HfRuN2 (P3m1, no. 156)
functional: PET-OMat-S (machine-learned potential)
volume per atom: 11.8 Å³/atom

zinc blende BAs, +1% biaxial strain in the (001) plane
functional: SevenNet-l3i5 (machine-learned potential)
volume per atom: 14.1 Å³/atom
observed: unstrained BAs (F-43m): volume 13.63 Å³/atom (diffraction)

CsCl-type TlBr
functional: PW91
volume per atom: 32.9 Å³/atom
observed: volume 31.52 Å³/atom (diffraction)

TlAlCl4 (I4/mcm, no. 140)
functional: PET-MAD-S 1.6 (machine-learned potential)
volume per atom: 25.9 Å³/atom

TaVN2 (Imm2, no. 44)
functional: PBE
volume per atom: 9.9 Å³/atom

Cr3Si (Fm-3m, no. 225)
functional: PBE
remark: doubtful
volume per atom: 11.7 Å³/atom
observed: Cr3Si (Pm-3n): volume 11.81 Å³/atom (diffraction)

Fe5Pd4Pt (P4/mmm)
functional: PET-OMat-S (machine-learned potential)
volume per atom: 13.8 Å³/atom

Co4HfZrSi4 (Cmmm, no. 65), at 5 GPa
functional: PBE
volume per atom: 13.2 Å³/atom